Simulation summary

Formula	Space group	System	measured	Theory	Remark	Result
CSi₉	I4̄	+4.5% shear strain between [100] and [001]	-	GFN1-xTB (tight binding)	-	calculated electronic band gap 0.65 eV
PbHgTe₂	R3̄m	-	-	DFT (PBE)	-	density of states within about 0.2 eV of the Fermi energy 0.336 states/eV per atom; ⟨v_F⟩ 6.807 10⁵ m/s; G_Hill 11.55 GPa; Hill-averaged Young's modulus 31.71 GPa; elastic stiffness constant C11 57.05 GPa; elastic stiffness constant C12 35.32 GPa
SnSiO₄	Cmmm	+2.25% shear strain between [001] and [010]	-	r2SCAN meta-GGA	without LO-TO splitting	highest phonon wavenumber at q = 0 (without LO–TO splitting) 858 cm^-1
As3Se2S	P-3m1	-	-	PET-MAD-S 1.6 (machine-learned potential)	-	G_Hill 21.10 GPa; Hill-averaged Young's modulus 57.68 GPa; elastic stiffness constant C11 108.5 GPa; elastic stiffness constant C12 51.66 GPa; elastic stiffness constant C13 64.35 GPa; elastic stiffness constant C33 77.79 GPa
WMoN₂	Pmm2	+3% biaxial strain in the (001) plane	-	DFT (PBE)	-	density of states within about 0.2 eV of the Fermi energy 0.557 states/eV per atom; ⟨v_F⟩ 5.052 10⁵ m/s; strain energy 41.20 meV per atom; mean in-plane stress σ_∥ (positive = tensile) 20.24 GPa
Ti₃VSi₄	Pm	-	-	r2SCAN+rVV10	doubtful: it includes the strain energy of another functional's geometry	formation energy from the elements -0.71 eV/atom
Sn₄SSeTe₆	Pm	-	-	DFT (PBE)	doubtful: the cells may differ in a second way, such as a distortion that only some of them made, so their differences needn't come from the stated change	density of states within about 0.4 eV of the Fermi energy 0.404 states/eV per atom
wurtzite AlSb	-	+1.5% biaxial strain in the (0001) plane	unstrained AlSb (F-43m): volume = 28.86 Å³/atom (diffraction)	PBE+D3(BJ)	-	mean atomic volume 29.9 Å³ per atom
SrCaTiO₄	I4mm	-3% biaxial strain in the (001) plane, other dimensions held	-	DFT (PBE)	-	m_h* (harmonic average over directions) 1.449 m_e; strain energy 26.21 meV per atom; mean in-plane stress σ_∥ (positive = tensile) -11.29 GPa
AlB₃As₄	P4̄3m	-	-	DFT-LDA	-	minimum optical phonon frequency ω_min at the Γ point (imaginary modes negative) 144.4 cm^-1
AuBiF₄	Cmmm	-	-	SevenNet-l3i5 (machine-learned potential)	doubtful: it relaxed to a cell whose proportions differ from the given one's by over 8%	formation energy from the elements -1.69 eV/atom
delta1-MoN	-	-3% biaxial strain in the (0001) plane	unstrained MoN (Bh, P-6m2): a = 2.87, c = 2.81 Å; unstrained MoN (phase not stated): density = 9180 kg/m³	DFT (PBEsol)	-	unit cell dimension a 2.760 Å; lattice constant c 2.882 Å; volumetric mass density 9.599 g/cc; mean nearest-neighbour (NN) spacing 2.149 Å; minimum distance from N to its nearest neighbors 2.149 Å; longest N bond length in the first coordination shell 2.149 Å